Computed values

Q: What does PBEsol+DMFT give for substitutional P on the Se site in CuTeSe [P213] (25% P)?
A: The maximum long-time d-shell magnetic moment in the paramagnetic phase is 0.017 μB and the maximum equal-time d-shell moment is 0.409 μB.

Q: What does HSE06 give for a neutral La vacancy in LaScPd2 [P4/mmm] (32-atom cell, from the pure elements) (remark: doubtful: it includes the strain energy of another functional's geometry)?
A: The energy of formation is 0.56 eV.

Task: estimate the r2SCAN result for substitutional Cu on the Mg site in MgGd3O (magnesium gadolinium oxide) [R-3m] (1 in 6).
Answer: D(E) averaged from about 0.4 eV below to about 0.4 eV above E_F 0.771 states/eV per atom, degree of spin polarisation around E_F 0.28 %, total spin magnetic moment of the cell 0.192 μB and largest local magnetic moment (spin contribution) 7.135 μB

Q: What does r2SCAN+D3(BJ) give for substitutional Cl on the Se site (site 3 of 3) in ZrSn2Se6 (zirconium tin selenide) [P-3m1] (1 in 24)?
A: The substitutional energy is -0.66 eV.

Task: estimate the HSE03 result for the (100) face of Mn2Zr2CGe2 [I4/mmm] (5.7 Å film) (remark: doubtful: it includes the strain energy of another functional's geometry).
Answer: γ_surf 1.75 J m⁻²

Task: estimate the PBEsol result for Ta2Ni3Ge (tantalum nickel germanide) [P63/mmc].
Answer: E_f -0.38 eV/atom

Task: estimate the r2SCAN+rVV10 result for substitutional Pb on the Ge site in GeF2 [P212121] (1 in 8).
Answer: substitutional energy -1.42 eV

Task: estimate the PBEsol result for Hf6MnP2 (hafnium manganese phosphide) [P-62m].
Answer: atomic volume 17.5 Å³/atom

Q: What does HISS give for neutral antisite Mg on the Cu sublattice in Mg7CuO8 (magnesium copper oxide) [P4/mmm] (64-atom cell)?
A: The D(E) averaged from about 0.4 eV below to about 0.4 eV above E_F is 0.054 states/eV per atom.

Q: What does HSE06 give for the (001) surface of CdGa2SnO6 [C2/c] (11.1 Å film)?
A: The calculated lowest direct band-gap energy E_dir is 2.410 eV.

Q: What does r2SCAN give for the (100) surface of V8Ni [I4/mmm] (8.7 Å film) (remark: doubtful: the cells may be in different spin or electronic states, so their differences needn't come from the stated change)?
A: The E_vac − E_F is 3.88 eV.

Q: What does r2SCAN give for Ga3AlBAs5 [Cm]?
A: The atomic volume is 20.8 Å³/atom.

Q: What does r2SCAN+D3(BJ) give for a neutral Mg interstitial in Mg-In-Bi compound Mg14InBi [P4/mmm] (32-atom cell, from the pure elements) (remark: doubtful: it includes the strain energy of another functional's geometry)?
A: The energy of formation is 1.84 eV.

Q: What does HSE12 give for Y2Ni3TlGe4 (yttrium nickel thallium germanide) [P-4m2]?
A: The calculated E_gap is 0.00 eV.

Q: What does MACE-MPA-0+D3(BJ) (machine-learned potential) give for a neutral Zn vacancy (site 1 of 2) in a sheet of Zn2In2S5 (36-atom cell, from the pure elements) (remark: doubtful: the cell, or its vacuum, may be too small for this result)?
A: The energy of formation is 2.00 eV.

Q: What does r2SCAN give for the (001) face of Pd-Al compound Pd5Al2 [C2/c] (7.1 Å film)?
A: The avg. NN distance r_NN is 2.460 Å, the film thickness t from the outermost nuclear positions is 5.972 Å and the minimum nearest-neighbour distance is 2.393 Å.

Task: estimate the DD-r2SCANH result for Pt substituting for Pd in ZrPd2O6 [P-31m] (1 in 6).
Answer: calculated widest band gap in the vicinity of the Fermi level 2.366 eV and calculated E_gap (HOMO-LUMO) 2.366 eV

Q: What does HSE06 give for substitutional Pb on the Sn site in a sheet of Hf2SnSe6 (hafnium tin selenide) (1 in 4)?
A: The calculated widest band gap in the vicinity of the Fermi level is 0.709 eV and the calculated E_gap (HOMO-LUMO) is 0.563 eV.

Q: What does r2SCAN+SOC give for the (100) surface of Zr2Ti3Ge4 [P21/c] (13.0 Å film)?
A: The D(E) averaged from about 0.2 eV below to about 0.2 eV above E_F is 0.709 states/eV per atom.

Q: What does r2SCAN give for a neutral O vacancy in SnGeSiO6 [P312] (27-atom cell)?
A: The mean outward displacement of first-shell atoms from the defect site is -0.079 Å and the greatest distance moved by any host atom is 0.368 Å.

Q: What does r2SCAN+rVV10 give for substitutional Pb on the vanadium site in CaV2O5 (calcium vanadium oxide) [P21/m] (1 in 8)?
A: The total spin magnetic moment of the cell is 3 μB and the largest local magnetic moment (spin contribution) is 0.766 μB.

Q: What does PBEsol give for PbBPO5 [P3221]?
A: The atomic volume is 11.9 Å³/atom.
In the lab, it shows a volume of 11.55 Å³/atom (diffraction).

Q: What does PBEsol give for MoCrC (molybdenum chromium carbide) [P3m1]?
A: The a-axis length is 2.925 Å, the lattice constant c is 4.423 Å, the mass density is 8.105 g/cm^3, the avg. NN distance r_NN is 1.999 Å and the minimum nearest-neighbour distance is 1.950 Å.

Task: estimate the LDA result for the (100) face of Al2BP3 [Imm2] (7.2 Å film).
Answer: calculated lowest direct band-gap energy E_dir 0.827 eV

Task: estimate the r2SCAN result for the (11-20) face of ordered In0.2Ga0.8P [R3m] (3.9 Å film).
Answer: VBM depth below vacuum 5.81 eV

Task: estimate the SevenNet-l3i5 (machine-learned potential) result for BaSr2Cu [R-3m].
Answer: K_0 19 GPa

Q: What does PBEsol give for the La-In-Ga compound La3In2Ga2 [C2/m]?
A: The Debye temperature Θ_D from the average sound velocity is 223.3 K.

Task: estimate the HSE06 result for the (110) surface of ZnSiSb2 [I-42d] (10.7 Å film).
Answer: calculated E_gap 0.69 eV

Q: What does sX-LDA give for In4GaBAs6 [P1]?
A: The calculated E_gap (HOMO-LUMO) is 0.037 eV.

Q: What does HSE06 give for substitutional Zn on the Sn site (site 2 of 3) in La-Ga-Sn compound La4GaSn3 [Pmm2] (1 in 12)?
A: The D(E) averaged from about 0.4 eV below to about 0.4 eV above E_F is 0.705 states/eV per atom.

Q: What does HSE06 give for the (101) surface of Tl2PtCl4Br2 [I4/mmm] (17.1 Å film)?
A: The VBM depth below vacuum is 7.39 eV.

Q: What does RS-DDH give for a neutral Se vacancy (4-fold site) in InGaSe3 (indium gallium selenide) [C2/m] (30-atom cell)?
A: The calculated widest band gap in the vicinity of the Fermi level is 1.709 eV and the calculated E_gap (HOMO-LUMO) is 1.709 eV.